First-principles data

Within PET-MAD-S 1.6 (machine-learned potential), MoN2Ti (space group Pmm2, no. 25) (remark: without LO-TO splitting) is found to have a highest zone-center phonon of 590 cm-1.

CdCu4Zr (space group F-43m, no. 216) was studied in HSE12 (remark: without LO-TO splitting), where its highest zone-center phonon equals 298 cm-1.

Ti2Au2AlGa (space group P-4m2) was studied in HSEsol+SOC (remark: without LO-TO splitting), where its highest zone-center phonon equals 335 cm-1.

Within HSE06, CPb2Sc4 (space group I4/mmm, no. 139) (remark: without LO-TO splitting) is found to have a highest zone-center phonon of 536 cm-1.

Within MACE-MPA-0 (machine-learned potential), Au2NiSn4 (space group C2/m, no. 12) (remark: without LO-TO splitting) is found to have a highest zone-center phonon of 176 cm-1.

Within MACE-MPA-0+D3(BJ) (machine-learned potential), CsLi2O4RbSn (space group P-1, no. 2) (remark: without LO-TO splitting) is found to have a highest zone-center phonon of 649 cm-1.

Within WC, InCuAl2O4 (space group P-6m2) (remark: without LO-TO splitting) is found to have a highest zone-center phonon of 793 cm-1.

Within r2SCAN, GeSi (space group P-3m1, no. 164) (remark: without LO-TO splitting) is found to have a highest zone-center phonon of 482 cm-1. In the lab, Si0.5Ge0.5 (diamond-type random alloy, Fd-3m) shows a highest zone-centre phonon of 490 cm⁻¹ (film, 300 K, Raman scattering).

Within MACE-MPA-0 (machine-learned potential), CrCu2 (space group I4/mmm, no. 139) (remark: not the ground state; without LO-TO splitting) is found to have a highest zone-center phonon of 195 cm-1.

Within r2SCAN, Al3EuMg (space group I-4m2, no. 119) (remark: without LO-TO splitting) is found to have a highest zone-center phonon of 382 cm-1.

AlInS2 (space group R3m, no. 160) was studied in PET-OMAD-S (machine-learned potential) (remark: without LO-TO splitting), where its highest zone-center phonon equals 395 cm-1.

Au6MnTa (space group C2/m, no. 12) was studied in PET-OMat-S (machine-learned potential) (remark: without LO-TO splitting), where its highest zone-center phonon equals 157 cm-1.

Ta2Mn4FeIr (space group Pm) was studied in MACE-MPA-0 (machine-learned potential) (remark: not the ground state; without LO-TO splitting), where its highest zone-center phonon equals 251 cm-1.

TiTcPtAl (space group F-43m) was studied in PBEsol (remark: without LO-TO splitting), where its highest zone-center phonon equals 315 cm-1.

Within PBEsol, NaO6RbTa2 (space group Amm2, no. 38) (on the lattice of KNaTa2O6) (remark: without LO-TO splitting) is found to have a highest zone-center phonon of 879 cm-1.

CoFe4IrSi2 (space group P-4m2, no. 115) was studied in SevenNet-l3i5 (machine-learned potential) (remark: without LO-TO splitting), where its highest zone-center phonon equals 354 cm-1.